DFT results

According to LDA, the (001) face of Na<sub>2</sub>SO<sub>4</sub> (V) (t<sub>film</sub> = 15.6 Å) has a calculated lowest direct bandgap of 4.441 eV.
According to PBEsol, SnSeS in Imma has a calculated lowest direct bandgap of 0.269 eV.
At the HSE06@PBE level, the (100) surface of SnCO4 in I-4 (4.8 Å film) shows a calculated lowest direct bandgap of 3.864 eV.
According to r2SCAN+rVV10, a sheet of PbO in Pmn2<sub>1</sub> (1 layer thick) has a calculated lowest direct bandgap of 2.775 eV. When bulk PbO (P4/nmm) is measured, the smallest direct gap is 2.84 eV (300 K, optical absorption).
According to PBEsol, the (001) surface of In2MoO6 in P42/mnm (9.6 Å film) has a calculated lowest direct bandgap of 1.288 eV.
According to HSE06@PBE, a (11-20)-oriented BaPbSSe surface in R3m (t<sub>film</sub> = 4.5 Å) has a calculated lowest direct bandgap of 3.068 eV.
According to rVV10, a sheet of 1T-HfS<sub>2</sub> in P-3m1 (2L) has a calculated lowest direct bandgap of 2.020 eV.
At the PBE0@PBE level, a (11-20)-oriented Al<sub>2</sub>CS surface in R3m (t<sub>film</sub> = 5.2 Å) (remark: doubtful: the step to a band edge, which was taken from another method's bands, may not hold here) shows a calculated lowest direct bandgap of 1.557 eV.
At the PBE0@PBE level, a (110)-oriented zinc blende AlP surface (t<sub>film</sub> = 11.7 Å) shows a calculated lowest direct bandgap of 3.137 eV. Experiment gives bulk AlP (zincblende, F-43m) a smallest direct gap of 3.62 eV (300 K, excitonic gap, photoluminescence).
According to PBE, a (110) film of Ca2SrPBi (about 9 Å thick (on the ordered crystal's own axes), with As for the outermost Bi) has a calculated lowest direct bandgap of 0.393 eV.
According to HSE06@PBE, a (110)-oriented CaHF surface in F-43m (t<sub>film</sub> = 5.8 Å) has a calculated lowest direct bandgap of 5.197 eV.
At the HSE06@PBE level, SnSiO4 in Cmmm shows a calculated lowest direct bandgap of 3.726 eV.
At the HSE06@PBE level, a (100)-oriented HfO<sub>2</sub> surface in P4<sub>2</sub>/nmc (t<sub>film</sub> = 5.4 Å) shows a calculated lowest direct bandgap of 4.187 eV. When bulk HfO2 (monoclinic, P21/c) is measured, the smallest direct gap is 5.61 eV (powder, 300 K, diffuse reflectance).
According to HSE06@PBE, vacancy-ordered double perovskite Cs2SnCl6 in Fm-3m has a calculated lowest direct bandgap of 3.966 eV. In the lab, it shows a band gap of 3.9 eV (vacancy-ordered double perovskite).
At the PBE0@PBE level, a (110)-oriented zinc blende SiGe surface in F-43m (slab thickness 15.9 Å, H-passivated) shows a calculated lowest direct bandgap of 2.217 eV.
At the HSE06@PBE level, a sheet of HfSSe in P2<sub>1</sub>/m (2L) shows a calculated lowest direct bandgap of 1.680 eV.